Simulation summary

Within r2SCAN meta-GGA, monoclinic GaSc₂O₄ in C2/m is found to have a volume of 12.6 A^3/atom. monoclinic TaZrB₂ in P2₁/m (non-spin-polarized) was studied in r2SCAN meta-GGA, where its volume equals 12.3 A^3/atom. Within r2SCAN meta-GGA, Cs2GeSi in C2/c is found to have a volume of 40.3 A^3/atom. Within r2SCAN meta-GGA, Ti2MoFe6 in P63/mmc is found to have a volume of 13.2 A^3/atom. Within r2SCAN+rVV10, monoclinic NiZn₃S₅ in P2₁ is found to have a volume of 18.0 A^3/atom. tetragonal Ni₄Ca₃B₄N₃ in I4/mmm was studied in r2SCAN meta-GGA, where its volume equals 11.1 A^3/atom. Within r2SCAN+rVV10, monoclinic Na₂S₄O₆·2H₂O in C2 is found to have a volume of 12.8 A^3/atom. Within r2SCAN meta-GGA, cubic IrCaBa₂O₆ in Fm3̄m is found to have a volume of 14.7 A^3/atom. When IrCaBa2O6 (Fm-3m) is measured, the volume is 14.63 Å³/atom (298 K, diffraction). tetragonal AlFeLa in P4/nmm was studied in r2SCAN+rVV10, where its volume equals 21.7 A^3/atom. Within r2SCAN+rVV10, monoclinic HfTe₃ in P2₁/m (non-spin-polarized) is found to have a volume of 29.1 A^3/atom. trigonal Hg₂CaCl₆ in P3̄1m was studied in r2SCAN meta-GGA, where its volume equals 26.5 A^3/atom. ZnInGeN3 in Pna21 was studied in r2SCAN meta-GGA, where its volume equals 12.7 A^3/atom. Within r2SCAN+U, rhombohedral ScMnMgO₄ in R3̄m is found to have a volume of 11.3 A^3/atom. Within r2SCAN+rVV10, monoclinic IrSb₂O₅ in Cc is found to have a volume of 12.3 A^3/atom. tetragonal Ge₂MoO₆ in I4₁md was studied in r2SCAN+U, where its volume equals 10.1 A^3/atom. monoclinic MoMn₂F₇ in Cc was studied in r2SCAN+U, where its volume equals 13.5 A^3/atom.